Computed values

Calculations on W2TcCo2Si in Cmcm with DFT-r2SCAN yield a ΔH_f of -0.11 eV/atom.

With DFT-r2SCAN, we obtain for Na5NiO2S in P4/mmm a maximum atomic magnetic moment μ_max of 0.84 μ_B, a volume magnetization μ_0M of 0.00 T and an energy by which FM order is favored over the best competing order of -2 meV per magnetic atom.

With r²SCAN+U, we obtain for CoFe2CrO6 in R3 a net magnetic moment μ of 0.30 Bohr magnetons per atom.

Calculations on Cs3CoFeO5 in R3m with r²SCAN+rVV10 yield a cell volume per atom of 20.2 Å3/atom.

With DFT-r2SCAN, we obtain for Ba2SbTe in P2_1/c a density of 4.83 g/cm^3, an energy above the lowest-energy combination of other phases of 63 meV per atom and a cohesion energy of 3.83 eV/atom.

Calculations on cubic CsSrCl3 in Pm-3m with DFT-PBE yield a density of 2.90 g/cm^3, an energy above the lowest-energy combination of other phases of 14 meV per atom and a cohesion energy of 3.67 eV/atom.

With r²SCAN+rVV10, we obtain for Ca2Cl3F in P4_2/mcm a cell volume per atom of 21.8 Å3/atom.

With DFT-r2SCAN, we obtain for rubidium lead fluoride in Pna2_1 a net magnetic moment μ of 0.00 Bohr magnetons per atom.

Calculations on Cs2WI6 in I4/mmm with r²SCAN+rVV10 (remark: the magnetic order is undecided) yield a maximum atomic magnetic moment μ_max of 1.43 μ_B, a volume magnetization μ_0M of 0.00 T and an energy by which FM order is favored over the best competing order of -2 meV per magnetic atom.

Calculations on MnPdF6 in P-31c with r²SCAN+U yield a density of 4.53 g/cm^3 and an energy above the lowest-energy combination of other phases of 45 meV per atom.

Calculations on NaTcF5 in C2/c with DFT-r2SCAN yield a calculated band gap of 1.90 eV.

With DFT-r2SCAN, we obtain for Fe4Mo2O13 in P312 a calculated band gap of 0.59 eV.

Calculations on Ta11W3Pt2S2 in P4mm with r²SCAN+rVV10 yield a net magnetic moment μ of 0.00 Bohr magnetons per atom.

Calculations on ScHfFe3Ir in P63mc with DFT-PBE yield a density of 11.07 g/cm^3, an energy above the lowest-energy combination of other phases of 18 meV per atom, a cohesion energy of 5.93 eV/atom and a total DOS at the Fermi energy of 0.69 per eV per atom.

As measured, GdPdCd (P-62m) has a net moment of 2.43 μB/atom (give or take 0.1, in a field of 5 T, at 4.2 K, by magnetisation measurements). With DFT-r2SCAN, we obtain for GdPdCd in P-62m a maximum atomic magnetic moment μ_max of 7.16 μ_B, a volume magnetization μ_0M of 1.33 T, an unsigned degree of spin polarisation at E_F of 19 % and an energy by which FM order is favored over the best competing order of 3 meV per magnetic atom.

Calculations on KOH·4H2O in Cmm2 with r²SCAN+rVV10 yield a ΔH_f of -1.16 eV/atom.

With PET-MAD, we obtain for strontium metatantalate in P4/mmm (temperature: 1600) a mean CLTE, 300 K to 1600 K (MD, universal potential) of 5.7 ppm/K and a difference between the highest and lowest axial thermal expansion coefficients over 300–1600 K from molecular dynamics with a universal machine-learning potential of 5.5 ppm/K.

Calculations on RbSnBi in P63mc with DFT-HSE06 yield a calculated smallest valence-to-conduction band separation at the same k-point of 0.29 eV, a density of 5.54 g/cm^3 and an energy above the lowest-energy combination of other phases of -15 meV per atom.

With a test of r²SCAN+rVV10's magnetic order (no splitting calculated), we obtain for Ti2ClF5 in Amm2 a HSE06-calculated average altermagnetic (AM) splitting of opposite-spin bands of 0.000 eV.

With r²SCAN+U, we obtain for bismuth iron chromium oxide in C2/m a cell volume per atom of 13.8 Å3/atom.

Calculations on Ra2LaReO6 in Fm-3m with DFT-HSE06 yield a calculated band gap of 0.98 eV.

With DFT-r2SCAN, we obtain for Heusler Ru2MnGa in Fm-3m a maximum atomic magnetic moment μ_max of 3.02 μ_B, a volume magnetization μ_0M of 0.00 T, an unsigned degree of spin polarisation at E_F of 0.0 % and an energy by which FM order is favored over the best competing order of -46 meV per magnetic atom.

Calculations on V2BO4 in Fd-3m with r²SCAN+U yield a net magnetic moment μ of 0.00 Bohr magnetons per atom.

Calculations on Ca2SeCl2 in P-3m1 with G0W0@r²SCAN yield a calculated E_g,dir − E_g (G0W0, no excitonic effects) of 0.56 eV.

With r²SCAN+D4, we obtain for Ra2P2PoS5 in P-1 a cell volume per atom of 29.1 Å3/atom.

Calculations on YMnNi in C2/m with DFT-r2SCAN (remark: the magnetic order is undecided) yield a net magnetic moment μ of 0.00 Bohr magnetons per atom.

With DFT-r2SCAN, we obtain for ZrMn2C2 in P-3m1 a cell volume per atom of 10.9 Å3/atom.

Calculations on MnW2O7 in R-3 with DFT-PBE yield a net magnetic moment μ of 0.00 Bohr magnetons per atom.

Calculations on BaSrHg2O4 in R-3m with G0W0@r²SCAN yield a calculated E_g,dir − E_g (G0W0, no excitonic effects) of 0.00 eV.

Calculations on PrBO3 in Pnma with DFT-r2SCAN yield a cell volume per atom of 12.0 Å3/atom.

With DFT-r2SCAN, we obtain for ThU2Se3S3 in P-62m a maximum atomic magnetic moment μ_max of 1.95 μ_B, a volume magnetization μ_0M of 0.00 T and an energy by which FM order is favored over the best competing order of -3 meV per magnetic atom.

Calculations on LiHCO3·H2O in P1 with DFT-r2SCAN yield a cell volume per atom of 8.4 Å3/atom.